We ran HSEsol on FeOCl-type titanium nitride bromide (-0.75% biaxial strain in the (001) plane) and found that its calculated bandgap energy is 1.5 eV.
When NiI2 (nickel iodide) in No. 12 (-2.4% uniaxial strain along [100]) is calculated with r2SCANh, the calculated bandgap energy is 2.1 eV. As measured, unstrained NiI2 (C2/m) has a band gap of 1.6 eV (single crystal, 2 K, optical absorption edge).
When Pb2SbI in P3m1 is calculated with B3PW91, the calculated bandgap energy is 0.9 eV.
When NaAgS in Pnma (at 2 GPa) is calculated with DFT (PBE) (remark: doubtful: the gap is so narrow that the bands may be crossed or inverted), the calculated bandgap energy is 0.1 eV.